Calculated properties

r²SCAN run on AgBiMo2O8 in I-4 finished: atomic volume = 13.4 Å³ per atom
r²SCAN+U run on NiMoF6 in R-3 finished: atomic volume = 12.9 Å³ per atom
r²SCAN+rVV10 run on orthorhombic K2P2S6 in Immm, No. 71 finished: atomic volume = 25.2 Å³ per atom
r²SCAN+rVV10 run on MnCr2Se6 in C2/m finished: atomic volume = 20.5 Å³ per atom
r²SCAN+U run on tetragonal Ni(VO)2(PO4)2·4H2O in I4/m, No. 87 finished: atomic volume = 9.6 Å³ per atom
r²SCAN+U run on trigonal V2FeAg2KO8 in P-3, No. 147 finished: atomic volume = 13.5 Å³ per atom
r²SCAN run on SmN in Fm-3m finished: atomic volume = 16.1 Å³ per atom; vs experiment: volume = 15.89 Å³/atom (diffraction)
r²SCAN+rVV10 run on monoclinic NdKSiS4 in P21, No. 4 finished: atomic volume = 25.0 Å³ per atom
r²SCAN run on orthorhombic ZrHf2N4 in Cmcm, No. 63 finished: atomic volume = 12.0 Å³ per atom
r²SCAN run on CaZn7O8 in P3m1 finished: atomic volume = 12.4 Å³ per atom
r²SCAN run on UCo in I213 finished: atomic volume = 15.3 Å³ per atom; vs experiment: volume = 16.05 Å³/atom (diffraction)
r²SCAN run on rhombohedral SnIn3O6 in R-3, No. 148 finished: atomic volume = 13.5 Å³ per atom